| formula | symmetry | case | theory | volume per atom [Å3/atom] | experiment |
|---|---|---|---|---|---|
| CH8N4O4Te | P-1 | +1% biaxial strain in the (100) plane | r²SCAN+D3(BJ) | 9.3 | - |
| SrO4 | P2/m | - | DFT (LDA) | 13.6 | - |
| KFeO6Cl | P312 | at 5 GPa | DFT-PBEsol | 11.8 | - |
| monoclinic C3BrN | P21/m | at 4 GPa | PET-MAD-S 1.6+D3(BJ) (machine-learned potential) | 15.0 | - |
| hexagonal TiSe | P-6m2 | - | MS1 | 17.1 | TiSe (P63/mmc): volume = 17.06 Å³/atom (diffraction) |
| rhombohedral CaBiSeS | R3m | - | optB86b-vdW | 26.1 | - |
| tetragonal Pu2SOF2 | P-4m2 | - | SevenNet-l3i5 (machine-learned potential) | 17.3 | - |
| monoclinic CaGe4O9 | C2 | +0.5% equibiaxial strain in (010) | DFT-PBEsol | 12.2 | - |
| LaInHgSe3 | Cmcm | - | DFT-r2SCAN | 29.9 | - |
| hexagonal NiAuPd3In | P-6m2 | - | optPBE-vdW | 16.3 | - |
| HfGe2 | Cmcm | +3% uniaxial strain along [100] | DFT-r2SCAN | 17.9 | unstrained HfGe2 (Cmcm): volume = 18.03 Å³/atom (diffraction) |
| MnFeZrGe2 | I-4m2 | - | DFT-PBEsol | 14.8 | - |
| trigonal CaVAsO6 | P312 | - | PET-MAD-S 1.6 (machine-learned potential) | 11.7 | - |
| tetragonal Li3BiSe4 | I4/mmm | - | DFT-PBEsol | 21.1 | - |
| alpha-PbO | P4/nmm | uniaxial strain ε = +1% along [100] | r²SCAN+rVV10 | 19.8 | unstrained PbO (P4/nmm): volume = 19.83 Å³/atom (295 K, diffraction) |
| rhombohedral COS | R3m | at 4 GPa | HSE06+D3 | 16.7 | - |